DFT results

| Crystal | Symmetry | System | Functional | Remark | Result | expt. |
|---|---|---|---|---|---|---|
| Nb2CN | P4/mmm, no. 123 | - | PBEsol | - | minimum optical phonon frequency ω_min at the Γ point (imaginary modes negative) 162.1 cm⁻¹ | - |
| Cs2YAgCl6 | P4/mmm, no. 123 | ordering with P4/mmm symmetry, 33% of pairs unlike | PBEsol | - | density ρ 3.659 g/cm^3; average distance from each atom to its closest neighbor 2.764 Å | - |
| V2NbMoO8 | Pm, no. 6 | - | PBEsol | doubtful: it includes the strain energy of another functional's geometry | heat of formation -2.37 eV atom⁻¹ | - |
| CsCl-type LuAu | - | under biaxial strain of -1% in the (111) plane | r2SCAN | - | volume per atom 21.4 Å³ per atom | unstrained LuAu (Pm-3m): volume = 21.35 Å³/atom (diffraction) |